CuGe3Te4 [Cmmm], at 8 GPa; r²SCAN; calculated band gap 0.0 eV
tetragonal LiTlOS [P4/nmm, no. 129]; vdW-DF-cx; lowest q = 0 optical phonon frequency ν_opt (minus sign if imaginary) -91.88 cm^-1
In7GaP4As4 [Pmm2]; GGA-PBE; heat of formation -0.2 eV atom⁻¹
rhombohedral Sn2TiSe6 [R-3, no. 148]; rev-vdW-DF2; cell volume per atom 25 A^3/atom
orthorhombic Si4C3Ge [Amm2, no. 38], +2.4% axial strain in the [010] direction; GGA-PBEsol; cell volume per atom 13 A^3/atom
FeNi6Al [P4/mmm]; SevenNet-0 (machine-learned potential); stiffness matrix element C44 88.72 GPa; Poisson's ratio (Voigt–Reuss–Hill average) 0.360; longitudinal wave speed cL in a polycrystal 5.686 km/s; polycrystalline transverse sound velocity 2.661 km/s; Debye temperature ΘD from the average sound velocity 399.9 K
Au2ZnSnS4 [I-42m]; BLYP (remark: doubtful: it includes the strain energy of another functional's geometry); heat of formation -0.2 eV atom⁻¹
cubic HfSiO4 [F-43m, no. 216]; PBE+D3(BJ); static dielectric constant 4 [measured: HfSiO4 (amorphous): static permittivity 15]
hexagonal MgCsCl3 [P6_3/mmc, no. 194], +0.5% (0001) biaxial strain; PBE0@PBE; calculated Eg (direct) 7.177 eV [measured: unstrained MgCsCl3 (P63/mmc): band gap 8.5 eV]
rock-salt VN [Fm-3m]; DFT-LDA; stiffness matrix element C44 138.9 GPa; Poisson's ratio (Voigt–Reuss–Hill average) 0.283; longitudinal wave speed cL in a polycrystal 9.673 km/s; polycrystalline transverse sound velocity 5.320 km/s; Debye temperature ΘD from the average sound velocity 872.9 K [measured: Debye temperature 420 K (calorimetric); VN (Fm-3m): Poisson's ratio 0.256 (film, VRH average of measured elastic constants); VN (cubic, Fm-3m): C44 132 GPa (epitaxial single-crystal film on MgO(001), 2.6 um thick, SAW velocity directional variation)]
ScBiSe2Te [R3m]; PBE+D3(BJ); heat of formation -0.9 eV atom⁻¹
rhombohedral GaInSe2 [R3m, no. 160]; PBEsol+D3; heat of formation -0.5 eV atom⁻¹
α-Sn; DFT-LDA; Poisson's ratio (Voigt–Reuss–Hill average) 0.284; Vickers hardness HV from an empirical formula 3.414 GPa; longitudinal wave speed cL in a polycrystal 3.609 km/s; polycrystalline transverse sound velocity 1.982 km/s; Debye temperature ΘD from the average sound velocity 202.5 K [measured: Debye temperature 210 K (gray); Sn (I41/amd): longitudinal speed of sound 3220 m/s (from measured elastic properties), transverse speed of sound 1.67 km/s (298 K); Sn (beta (white tin), I41/amd): Poisson's ratio 0.33; Sn (body-centred tetragonal, I41/amd): Knoop hardness 7 kgf/mm²]
trigonal AlGa3Sb4 [P3m1, no. 156]; GGA-PBE; cell volume per atom 30 A^3/atom
TaNbO5 [P2/m], +0.75% biaxial strain in the (001) plane; PET-MAD-S 1.6 (machine-learned potential); strain energy Es 1.722 meV atom⁻¹; mean in-plane normal stress in the tension-positive convention 2.746 GPa
monoclinic ZnMgO2 [C2/m, no. 12]; r²SCAN; conduction-band effective mass 0.29 m₀